Simulation summary

formula & space group & case & theory & remark & result & observed \\
\hline
hcp Cd & P63/mmc & at 4.5 GPa & PET-OMAD-S (machine-learned potential) & - & lowest zone-centre optic mode frequency (negative when imaginary) 43.43 cm⁻¹ & - \\
Hf$_4$N$_3$ & C2/m & - & hybrid DFT (HSE06) & - & electronic density of states near the Fermi level (within about 0.2 eV) 0.295 states/eV per atom & - \\
ZrSiS4 & I41/amd & - & hybrid DFT (HSE06) & - & theoretical band gap 2.5 eV & - \\
MoLa$_2$O$_2$ & I4/mmm & - & DFT (PBEsol) & doubtful: a missing or small moment may come from starting with too little spin, or none & E$_f$ -1.4 eV atom⁻¹ & - \\
WSnO$_5$ & C2 & +3% strain applied along the [010] axis & MACE-MPA-0 (machine-learned potential) & - & strain energy 4.535 meV/atom; uniaxial stress σ (positive in tension) 3.886 GPa & - \\
Na$_3$ClI$_2$ & Imm2 & - & DFT (PBEsol) & - & isotropic shear modulus μ (Hill approximation) 1.48 GPa; modulus of elasticity (Hill average) 4.28 GPa; VRH Poisson's ratio 0.443; longitudinal sound speed in the polycrystalline material 2.358 km s⁻¹; aggregate shear-wave velocity V$_S$ 0.757 km s⁻¹ & - \\
WRuO$_5$ & C2/c & - & vdW-DF-cx & - & electronic density of states near the Fermi level (within about 0.4 eV) 0.552 states/eV per atom & - \\
SnFe$_3$ & P6$_3$/mmc & +1% (10-10) biaxial strain & HSEsol & doubtful & strain energy 2.044 meV/atom; mean in-plane normal stress in the tension-positive convention 2.187 GPa & - \\
NbCrN & P4/nmm & +1% uniaxial strain along [110] & DFT (r2SCAN) & - & a-axis length 3.019 Å; c-axis length 7.342 Å; D$_{calc}$ 7.887 g/cc; mean distance to the closest neighbouring atom 2.075 Å; minimum distance from Nb to its nearest neighbors 2.143 Å; distance from niobium to the furthest atom in its first coordination sphere 2.319 Å & unstrained NbCrN (Z-phase, P4/nmm): a = 3.037, c = 7.391 Å \\
Sn$_3$Pb$_3$S$_4$Se$_2$ & P3m1 & - & r2SCAN+SOC & doubtful: the cells may differ in a second way, such as a distortion that only some of them made, so their differences needn't come from the stated change & volume 27 A^3/atom & - \\
Ba$_3$B$_2$Cr$_3$O$_{12}$ & P-62m & - & DFT (r2SCAN) & - & net magnetization 0.3 Bohr magnetons per atom & - \\
WIn$_2$O$_6$ & I-42m & - & DFT-LDA & - & bulk elastic modulus 161 GPa & - \\
In$_8$Ag & I4/mmm & under 2 GPa & DFT (PBEsol) & - & volume 23 A^3/atom & - \\
CoRuSi$_4$ & R-3m & under 15 GPa & PET-OMat-S (machine-learned potential) & - & volume 13 A^3/atom & - \\
SbAlCl$_6$ & C2/m & +1% (010) biaxial strain & r2SCAN50 & - & theoretical direct band gap 7.142 eV & - \\
Cd2WVN4 & P-6m2 & on the lattice of Cd2WMoN4 & DFT-LDA & - & electronic density of states near the Fermi level (within about 0.2 eV) 0.368 states/eV per atom; spin polarization near the Fermi level -36.18 %; largest local magnetic moment (spin contribution) 0.300 Bohr magnetons & - \\
HfLi$_2$K$_2$Se$_4$ & C2/m & - & HISS & - & theoretical direct band gap 2.271 eV; isotropic shear modulus μ (Hill approximation) 21.22 GPa; modulus of elasticity (Hill average) 52.76 GPa; VRH Poisson's ratio 0.243; longitudinal sound speed in the polycrystalline material 3.740 km s⁻¹; aggregate shear-wave velocity V$_S$ 2.180 km s⁻¹ & - \\
TiNiCu4Al2 & Pmmm & - & r2SCAN+rVV10 & doubtful: it includes the strain energy of another functional's geometry & E$_f$ -0.2 eV atom⁻¹ & - \\
Mg2Hf2SbAs & Cmcm & +1% biaxial strain in the (001) plane & DFT (r2SCAN) & - & volume 22 A^3/atom & - \\
MnPtPdTe$_6$ & P312 & - & MS-B86bl & - & electronic density of states near the Fermi level (within about 0.2 eV) 0.373 states/eV per atom; spin polarization near the Fermi level 18.57 %; largest local magnetic moment (spin contribution) 3.197 Bohr magnetons & - \\
1T-platinum(IV) sulfide & - & - & DFT-LDA & - & theoretical band gap 0.6 eV & band gap 0.7 eV (powder, quoted from Hulliger) \\
Ru$_2$La$_3$Ge$_3$ & C2/m & - & r2SCAN+D3(BJ) & - & volume 23 A^3/atom & - \\
CdCuNaS$_2$ & P3m1 & under 4.5 GPa & DFT (r2SCAN) & - & average electron effective mass 0.20 mₑ & - \\
Zn$_6$SSe$_2$Te$_3$ & Pmm2 & - & DFT (r2SCAN) & - & orientationally averaged effective hole mass (harmonic average) 0.264 mₑ; isotropic shear modulus μ (Hill approximation) 27.89 GPa; modulus of elasticity (Hill average) 72.10 GPa; VRH Poisson's ratio 0.292; longitudinal sound speed in the polycrystalline material 4.219 km s⁻¹ & - \\